First-principles data

Compound & Space group & Case & Method & Remark & Result & measured \\
\hline
(010) LuB2C surface & Pbam & slab thickness = 13.5 Å & SG4 & doubtful: it includes the strain energy of another functional's geometry & surface energy γ 3.46 J m-2 & - \\
Ag5Cu & Cm & - & r²SCAN & - & cell length a 10.55 Å; lattice constant b 2.897 Å; c 6.719 Å; mass density 10.16 g/cc; ⟨d_NN⟩ 2.757 Å; interaxial angle β in the conventional cell 106.5 degrees & - \\
Au5Zn2Ga2 & - & (001)-cut slab, slab thickness of about 10 Å, surface indexed in the ordered cell & LDA & - & electron work function 4.52 eV & - \\
Ni5Si2 & P2/m & Pt replacing Ni (11-fold site), 1/20 substitution & r²SCAN & - & energy of substitution -0.15 eV & - \\
IrCu & - & (100)-cut slab, slab thickness ca. 11 Å, Miller indices {111} referred to the underlying cubic lattice & GGA-PBEsol & - & cell length a 2.678 Å; lattice constant b 4.509 Å; ⟨d_NN⟩ 2.562 Å; out-of-plane distance between the outermost atoms 8.692 Å & - \\
(101) scheelite GdNbO4 surface & - & slab thickness = 14.2 Å & HISS & - & net spin moment 1.17 μB/atom & - \\
Mn4Ir2Rh4Pt2AlGa3 & Fmm2 & - & N12 & doubtful: it includes the strain energy of another functional's geometry & mixing enthalpy with respect to P-4m2 Mn2IrRh2PtAl2 and P-4m2 Mn2IrRh2PtGa2 -0.543 meV per atom & - \\
orthorhombic perovskite SrHfO3 & Pnma & Bi replacing Hf, 1/8 substitution & HSE12 & doubtful: the moment doesn't fit the electron count, so bands are partly filled on this k-mesh & computed largest eigenvalue gap in the neighborhood of the Fermi level 2.474 eV; computed electronic gap between occupied and empty levels 0.000 eV; total spin moment per cell 0.500 μ_B; highest spin moment of any atom 0.097 μ_B & SrHfO3 (Pnma): band gap = 6.1 eV (film, spectroscopic ellipsometry) \\
Ca2NH & Fd-3m & - & HSE & - & computed minimum direct band gap 2.504 eV & - \\
MgGaAlSe2STe & P1 & - & PBEsol+D3(BJ) & - & ΔE_f -0.81 eV per atom & - \\
Pt5PdCu4 & P4/mmm & - & EAM (force field) & - & elastic stiffness constant C44 83.58 GPa; ν_VRH 0.377; longitudinal wave velocity of the polycrystalline aggregate 4.089 km s⁻¹; transverse wave speed c_T in a polycrystalline solid 1.817 km s⁻¹; Θ_D (elastic) 258.3 K & - \\
(100) PuRu2Si2 surface & I4/mmm & slab thickness = 8.2 Å & r²SCAN & - & average DOS within approximately ±0.2 eV of the Fermi level 1.201 states/eV per atom; spin polarization near E_F 57.15 %; highest spin moment of any atom 5.268 μ_B & - \\